DFT results

antifluorite dipotassium hexabromorhenate [Fm$\bar{3}$m, cubic], biaxially strained by +2.4% in the (001) plane, cell otherwise fixed by r2SCAN meta-GGA (remark: not the ground state) → net magnetization 0.3 μB/atom
PbMnO$_3$ (lead manganite) [P6$_3$/mmc, hexagonal] by DFT-LDA → net magnetization 0.5 μB/atom
Pb$_2$ZrRuO$_6$ [Pmm2, orthorhombic] by DFT (PBE) → net magnetization 0.2 μB/atom
Fe3Co2Ni [P4/mmm], +1% biaxial strain in the (100) plane by DFT (PBE) → net magnetization 2.1 μB/atom
HfTiVTe6 [P3m1], on the lattice of HfZrVTe6 by optB88-vdW → net magnetization 0.1 μB/atom
CoRu [P3m1] by r²SCAN+rVV10 → net magnetization 1.1 μB/atom
FeGaO$_2$Br$_2$, ultrathin sheet, keeping the FeGaO$_2$Cl$_2$ lattice by HSE06 hybrid DFT → net magnetization 0.0 μB/atom
V$_7$Ru$_6$C$_8$ [P6/m, hexagonal] by DFT (PBE) → net magnetization 0.0 μB/atom
CoFe [C2/m, monoclinic] by DFT (PBEsol) → net magnetization 2.1 μB/atom [experiment: Fe0.5Co0.5 (Pm-3m): saturation moment per atom = 2.42 μB (magnetization)]
W$_6$Co$_2$Ni$_4$B [Fd$\bar{3}$m, cubic] by DFT (PBE) → net magnetization 0.1 μB/atom
Pb$_4$Fe$_6$O$_{13}$ [Fmm2, orthorhombic] by r2SCAN meta-GGA → net magnetization 0.0 μB/atom
VSnS$_4$ [P3m1, trigonal], AFM, alternating (10$\bar{1}$0) planes by DFT-LDA → net magnetization 0.0 μB/atom